1. Ni2AgCu3 (Pm): EAM (force field) bulk modulus 102 GPa
2. trigonal Ga₂Al₃BAs₆ (P3m1, no. 156), sheared by +2.25% between the [112̄0] and [11̄00] axes: DFT (PBE) calculated bandgap 0.00 eV
3. Sr2AlNbO6 (P4/mmm), on the lattice of Sr2RuNbO6: DFT (PBE) avg. NN distance r_NN 2.132 Å, average Al-site bond length (6 nearest neighbors) 2.013 Å
4. high quartz (silica), under biaxial strain of -3% in the (101̄0) plane: DFT (PBE) volume 13.6 Å3/atom [expt.: unstrained SiO2 (P6222): volume = 13.23 Å³/atom (diffraction)]